First-principles data

[MACE-MPA-0 (machine-learned potential)] Co3 Ga1 Ti2 (P-3m1), (10-10) facet, slab thickness = 7.1 Å: surface energy = 2.2 J/m²
[SG4] Cd1 O3 Sn1 (P21/m), (010) facet, slab thickness = 9.8 Å (remark: doubtful: it includes the strain energy of another functional's geometry): surface energy = 1.1 J/m²
[WC] As1 In6 P5 (Pm), silicon incorporated on the phosphorus sublattice (Si_P) (site 2 of 5), 1/10 substitution (remark: doubtful): net spin moment of the cell = 0.003 μB, largest spin moment on one atom = 0.000 μB
[DFT-PBEsol] Ba3Ru2O7 (I4/mmm), neutral Ba vacancy (9-fold site), 24-atom cell: density of states within about 0.4 eV of the Fermi level = 0.553 states/eV per atom, spin polarisation near the Fermi level = 11.85 %, largest spin moment on one atom = 1.122 μB
[hybrid DFT (HSE06)] Au5 Cu4 (I4/mmm), (001) facet, slab thickness = 7.3 Å (remark: doubtful: it includes the strain energy of another functional's geometry): surface energy = 1.1 J/m²
[DFT-PBEsol] Cu5 Pt4 (I4/mmm), (001) facet, slab thickness = 3.8 Å: surface energy = 2.1 J/m²
[hybrid DFT (HSE06)] Mg1 Pb1 Se2 (C2/m), (100) facet, slab thickness = 4.0 Å: ionization energy = 5.2 eV
[DFT-PBEsol] SrGa2Al (Pnma), (110) surface, 9.1 Å film: work function = 3.5 eV
[DD-r²SCANH] chalcopyrite AgAlSe2: calculated widest gap near the Fermi level = 2.594 eV, calculated gap between filled and empty levels = 2.594 eV; vs experimental value: band gap = 2.55 eV
[PET-OMAD-S (machine-learned potential)] Ga1 Nb1 (I41/amd): volume = 16 Å³ per atom
[SOGGA11] C2 N3 Ti4 V1 (R3m): density of states within about 0.4 eV of the Fermi level = 0.410 states/eV per atom
[DFT-PBEsol] As5 B1 Ga4 (R3m), neutral vacancy on the gallium sublattice (V_Ga) (site 3 of 4), 70-atom simulation cell, with respect to the elemental phases: formation energy = 2.5 eV
[DFT (r2SCAN)] Ta2CoSi2 (C2/m): shortest distance between two atoms = 2.194 Å
[DFT (r2SCAN)] Al1 V7 (R-3m), gallium incorporated on the aluminum sublattice (Ga_Al), 1/4 substitution: lattice constant a = 8.511 Å, lattice constant c = 10.32 Å, mean distance from the doped site to its 14 nearest neighbours = 2.799 Å, change in volume per atom = -0.184 %
[DFT (r2SCAN)] L10 NiPt, cadmium incorporated on the platinum sublattice (Cd_Pt), doped with 6.25% cadmium: density of states within about 0.4 eV of the Fermi level = 1.069 states/eV per atom
[SCAN+rVV10] Ag1 La2 Mg4 Pt1 (Amm2), (110) facet, slab thickness = 7.8 Å (remark: doubtful: it includes the strain energy of another functional's geometry): surface energy = 1.3 J/m²
[hybrid DFT (HSE06)] Cd1 Te4 Zn3 (P-4m2), antimony incorporated on the tellurium sublattice (Sb_Te) (next to 2 Cd and 2 Zn), 1/16 substitution: calculated widest gap near the Fermi level = 1.502 eV, calculated gap between filled and empty levels = 0.000 eV
[DFT (r2SCAN)] Mg2ZnCd2O5 (Cm): mean distance from Zn to its 4 nearest neighbours = 1.992 Å, mean distance from Cd to its 4 nearest neighbours = 2.202 Å
[DFT (r2SCAN)] As2 Ga3 In1 N2 (Pm), neutral vacancy on the arsenic sublattice (V_As) (next to 4 Ga), 32-atom simulation cell: density of states within about 0.4 eV of the Fermi level = 0.088 states/eV per atom
[r²SCAN+D3(BJ)] Cd4 S5 Te3 Zn4 (P3m1), neutral vacancy on the tellurium sublattice (V_Te) (next to 4 Zn), 48-atom simulation cell: net spin moment of the cell = 0.000 μB, largest spin moment on one atom = 0.000 μB
[DFT (r2SCAN)] La1 Pd1 Si1 (P63/mmc), aluminum incorporated on the silicon sublattice (Al_Si), 1/8 substitution: lattice constant a = 4.265 Å, lattice constant c = 8.651 Å, mean distance from the doped site to its 3 nearest neighbours = 2.485 Å, change in volume per atom = 0.668 %
[PET-OMat-S (machine-learned potential)] Al1 Cu1 Ni1 Ti1 (F-43m): shear modulus (Hill average) = 58.52 GPa, Young's modulus (Hill average) = 155.0 GPa, elastic constant C11 = 186.0 GPa, elastic constant C12 = 127.8 GPa, elastic constant C44 = 93.12 GPa, Poisson's ratio (Hill average) = 0.325
[DFT (LDA)] YAlO3, (010) film, about 11 Å thick (on the ordered crystal's own axes), with S for the outermost O: calculated band gap = 1.8 eV
[hybrid DFT (HSE06)] Fe3Ge (Pm-3m), Nb substituting for Fe, 1 in 24: density of states within about 0.4 eV of the Fermi level = 0.316 states/eV per atom, spin polarisation near the Fermi level = -35.71 %, net spin moment of the cell = 63.87 μB, largest spin moment on one atom = 3.066 μB
[PBEsol+DMFT] La2Ni3MnSi4 (P-4m2): largest lasting moment of a d shell in the paramagnet = 2.685 μB, largest instantaneous moment of a d shell = 3.090 μB
[DFT-PBEsol] Ti4Nb3Pt2, (10-10) film, about 8 Å thick (on the ordered crystal's own axes), with Ni for the outermost Pt: mean distance to the nearest neighbour = 2.538 Å, height between the outermost atoms = 6.127 Å, distance from a replaced site to the nearest atom of the rest of the film = 2.351 Å
[hybrid DFT (HSE06)] TaRuGe (P-6m2), (11-20) surface, 10.6 Å film: work function = 4.5 eV
[DFT (LDA)] Cu1 Sn2 (Pnma), (001) facet, slab thickness = 17.6 Å: surface energy = 0.5 J/m²
[MS1] Ag2 S2 Se1 Te1 (Cmc21), (010) facet, slab thickness = 12.6 Å: ionization energy = 5.6 eV
[vdW-DF3-opt2] Nb1 Ta1 W6 (Cmmm), neutral vacancy on the niobium sublattice (V_Nb), 32-atom simulation cell: density of states within about 0.4 eV of the Fermi level = 0.540 states/eV per atom
[optB86b-vdW] Ge3 Si4 Sn1 (Amm2), neutral vacancy on the silicon sublattice (V_Si) (next to 2 Ge, 1 Si and 1 Sn), 32-atom simulation cell, with respect to the elemental phases (remark: doubtful: it includes the strain energy of another functional's geometry): formation energy = 0.6 eV
[hybrid DFT (HSE06)] Ni1 Rh2 Ru7 (P3m1): density of states within about 0.4 eV of the Fermi level = 0.715 states/eV per atom